Simulation summary

| Formula | Symmetry | Case | Theory | Remark | Result | expt. |
|---|---|---|---|---|---|---|
| cubic ZnFe5O8 | F-43m, no. 216 | - | PBE+U | not the ground state | density of states within about 0.4 eV of the Fermi level 0.223 states/eV per atom; spin polarisation near the Fermi level -99.99 %; largest spin moment on one atom 4.108 μB | - |
| orthorhombic Zn2PdPt | Cmcm, no. 63 | (001) surface plane, 8.1 Å film | PBE | - | work function 4.54 eV | - |
| A15 Nb3Ga | Pm-3n | - | r2SCAN | - | volume 17.2 Å³/atom | volume 17.21 Å³/atom (diffraction) |
| monoclinic InSc2Y3N6 | P2/m, no. 10 | - | MACE-MPA-0+D3(BJ) (machine-learned potential) | - | volume 13.2 Å³/atom | - |
| monoclinic ordered Hf0.5Zr0.5O2 | C2/m, no. 12 | 2D sheet, 2 layers | rVV10 | - | calculated smallest direct gap 4.417 eV | - |
| tetragonal Ba5Si3 | P4/ncc, no. 130 | - | r2SCAN | doubtful: the average over energy may be far from the value at the Fermi level itself, and can even change the other way | density of states within about 0.4 eV of the Fermi level 0.490 states/eV per atom | - |
| R8 Ge | R-3, no. 148 | (10-10) surface plane, 9.3 Å film, hydrogen-capped | RPBE | - | calculated band gap 0.44 eV | - |
| orthorhombic Ga4InP2Sb3 | Imm2, no. 44 | - | r2SCAN | - | density 5.192 g/cm³; mean distance to the nearest neighbour 2.481 Å; lattice constant a 4.195 Å; lattice constant b 21.05 Å; lattice constant c 5.948 Å; mean distance from In to its 4 nearest neighbours 2.671 Å | - |
| monoclinic ordered Zr0.5Ti0.5Si | P21/m, no. 11 | (100) surface plane, 15.4 Å film | PBEsol | - | surface energy 2.03 J/m2 | - |
| orthorhombic Al2In4B2Sb7As | Amm2, no. 38 | - | LDA | - | calculated band gap 0.00 eV | - |
| trigonal Sn2Ge5Si5 | P3m1, no. 156 | V_{Ge}[0] (site 5 of 5), 36-atom cell | AM05 | doubtful: the moment doesn't fit the electron count, so bands are partly filled on this k-mesh | net spin moment of the cell 0.667 μB; largest spin moment on one atom 0.054 μB | - |
| monoclinic Ga2BaAs2 | P21/c, no. 14 | - | PBE | - | calculated band gap 1.10 eV | - |
| rock-salt ZrC | - | - | PBE | - | volume 13.1 Å³/atom | volume 12.98 Å³/atom (298 K, diffraction) |
| rhombohedral Ag3LiLa2 | R-3m, no. 166 | - | PET-OMAD-S (machine-learned potential) | - | formation energy -0.25 eV/atom | - |
| tetragonal AlGaIn2N4 | I-4, no. 82 | Cd_{Ga}, 1 in 4 | PBE | - | lattice constant a 4.791 Å; lattice constant c 9.549 Å; mean distance from the doped site to its 4 nearest neighbours 2.218 Å; change in volume per atom 2.284 % | - |
| monoclinic FeC2N2Te2 | C2/m, no. 12 | - | LDA | - | hole mass (harmonic mean over directions) 1.827 m_e | - |
| YScIn2AlN5 | Imm2 | - | PBE | - | mean distance from Y to its 6 nearest neighbours 2.367 Å | - |
| trigonal AlScYN3 | P3m1, no. 156 | - | PET-MAD-S 1.6 (machine-learned potential) | - | volume 11.4 Å³/atom | - |
| GaBP2 | R3m | neutral Ga-on-P antisite (next to 3 B and 1 Ga), under +1.6% of biaxial strain in the (0001) plane ({111} on the underlying cubic axes), 28-atom cell | LDA | doubtful | net spin moment of the cell 0.263 μB; largest spin moment on one atom 0.032 μB | - |
| orthorhombic NbTaHfC3 | Imm2, no. 44 | V_{C}[0] (site 3 of 3), 30-atom cell, from the pure elements | LDA | doubtful: it includes the strain energy of another functional's geometry | formation energy 0.81 eV | - |
| orthorhombic Ni3PtCo2Fe6 | Amm2, no. 38 | - | LDA | - | density of states within about 0.4 eV of the Fermi level 1.350 states/eV per atom; spin polarisation near the Fermi level 3.78 %; largest spin moment on one atom 2.343 μB | - |
| rucklidgeite (Bi2PbTe4) | - | V_{Pb}[0], 28-atom cell, from the pure elements | LDA | doubtful: it includes the strain energy of another functional's geometry | formation energy 2.25 eV | - |
| monoclinic GaAl3Ag4Se4Te4 | C2, no. 5 | - | PBE | - | calculated band gap 0.83 eV | - |
| monoclinic ordered Hf0.5Ti0.5Si | P21/m, no. 11 | (110) surface plane, 12.0 Å film | PW91 | - | work function 3.09 eV | - |